1. Ba2LaRuO6 (space group R-3), Se substituting for Ru, 1 in 4: DFT (PBEsol) (remark: not the ground state) substitutional energy 0.9 eV
2. La2VPt3Si4 (space group P-4m2): DFT (PBEsol) mean density of states in a window of roughly ±0.4 eV centred on E_F 0.573 states/eV per atom, spin polarization near E_F 15.73 %, largest local magnetic moment (spin contribution) 1.050 μB
3. Ba2Pt6GaGe (space group R-3m), Rb_Ba, 1 in 6: HSE06 hybrid DFT substitutional energy 2.1 eV
4. Ba2CuZn (space group P6_3/mmc): SevenNet-l3i5 (machine-learned potential) E_form -0.2 eV/atom
5. Cu2V2O7 (space group Fdd2), (010) surface, 5.1 Å film: HSE06 hybrid DFT (remark: not the ground state) theoretical band gap 2.7 eV; vs experiment: bulk Cu2V2O7 (Fdd2): band gap 2.13 eV (powder, diffuse reflectance)
6. BeZnSn2As4 (space group I-42m): r2SCAN meta-GGA directionally averaged hole effective mass (harmonic mean) 0.114 m0
7. (100)-oriented SrCo2Ga5 surface (space group Immm), 9.9 Å film: r2SCAN+rVV10 surface energy σ 1.5 J/m2
8. La2Rh3AuSb4 (space group P-4m2), neutral Rh-on-Sb antisite (site 3 of 3), 30-atom cell, from the pure elements: HSE06 hybrid DFT (remark: doubtful: it includes the strain energy of another functional's geometry) E_f 3.0 eV
9. Pb2HgSnTe2Se2 (space group P2/m): r2SCAN-L mean density of states in a window of roughly ±0.4 eV centred on E_F 0.254 states/eV per atom
10. NaLi3O4 (space group Cm): DFT (PBEsol) ε_∞ (isotropic average) 2.789, mean long-wavelength refractive index 1.670
11. orthorhombic LaInO3 (space group Pnma), Lu substituting for La, 1 in 8: AM05 (remark: doubtful: it includes the strain energy of another functional's geometry) substitutional energy 0.4 eV
12. AgH2SO5 (space group P-1), neutral Ag vacancy (site 2 of 2), 36-atom cell, from the pure elements: SCAN+rVV10 (remark: doubtful: it includes the strain energy of another functional's geometry) E_f 1.9 eV
13. (110)-oriented GeO2 surface (space group C2/m), 11.3 Å film: r2SCAN+rVV10 VBM depth below vacuum 7.5 eV
14. SnSi5N8 (space group F-43m): GLLB-SC (remark: doubtful) directionally averaged hole effective mass (harmonic mean) 1.024 m0
15. Sn4Se3S5, sheet: HSE06@PBE theoretical band gap 1.8 eV
16. (10-10)-oriented PtAs surface (space group P6_3/mmc), 10.1 Å film: PET-MAD-S 1.6 (machine-learned potential) surface energy σ 0.7 J/m2
17. (100)-oriented BaIn2Ga2 surface (space group I4/mmm), 7.1 Å film: r2SCAN meta-GGA theoretical band gap 0.0 eV
18. Cu2MoSe4 (space group I-42m), 2D form, 4 layers: HSE06 hybrid DFT theoretical smallest direct gap 1.969 eV
19. HfTi2O (space group Cmmm), (100) surface, 4.6 Å film: HSEsol+SOC workfunction 4.0 eV
20. (110)-oriented MoPt2 surface (space group Immm), 13.5 Å film: v2-sregTM mean density of states in a window of roughly ±0.2 eV centred on E_F 0.721 states/eV per atom
21. (110)-oriented TiTaMoAl surface (space group P4mm), 11.5 Å film: r2SCAN+SOC mean density of states in a window of roughly ±0.2 eV centred on E_F 0.702 states/eV per atom
22. Zr2Pd3Te10 (space group P-1), neutral Te vacancy (site 5 of 5), 30-atom cell, from the pure elements: rev-vdW-DF2 (remark: doubtful: it includes the strain energy of another functional's geometry) E_f 1.6 eV
23. (11-20)-oriented Y2PtTe surface (space group R-3m), 4.1 Å film: DFT (PBEsol) mean density of states in a window of roughly ±0.2 eV centred on E_F 0.571 states/eV per atom
24. Ag4CuAl3 (space group P2/m): DFT (PBEsol) atomic volume 15 Å3/atom